PET-OMAD-S (machine-learned potential) run on A15 Ta3Au finished: K_0 = 195 GPa
PET-OMat-S (machine-learned potential) run on WMoRhAl5 (space group P4/mmm, tetragonal) finished: K_0 = 155 GPa
PBEsol run on Al (space group I4/mmm, tetragonal) finished: K_0 = 82 GPa; vs observed: Al (Fm-3m): bulk modulus = 72.2 GPa (isothermal)
PBEsol run on TaNbC2 (space group P-3m1, trigonal) finished: K_0 = 302 GPa
PET-OMat-S (machine-learned potential) run on YGa2 (space group P6/mmm, hexagonal) finished: K_0 = 67 GPa
PBEsol run on CaNi2Si2 (space group I4/mmm, tetragonal) finished: K_0 = 115 GPa
PBEsol run on NaTl-type LiAl finished: K_0 = 50 GPa
PBEsol run on rocksalt SrTe, (111) biaxial strain, ε = +2.4% finished: K_0 = 32 GPa; vs observed: SrTe (Fm-3m): bulk modulus = 40 GPa (powder, high-pressure X-ray diffraction)
PBEsol run on wurtzite CdTe (space group P6_3mc, hexagonal), under 1.5 GPa finished: K_0 = 48 GPa; vs observed: CdTe (zincblende, F-43m): bulk modulus = 42 GPa (powder, high-pressure XRD)
PBEsol run on BaAlGeH (space group P3m1, trigonal), (0001) biaxial strain, ε = +1% finished: K_0 = 47 GPa
PET-OMAD-S (machine-learned potential) run on TaNbN (space group P4/nmm, tetragonal) finished: K_0 = 233 GPa
PET-OMAD-S (machine-learned potential) run on rocksalt KBr (space group Fm-3m, cubic) finished: K_0 = 15 GPa; vs observed: bulk modulus = 15.02 GPa (cubic)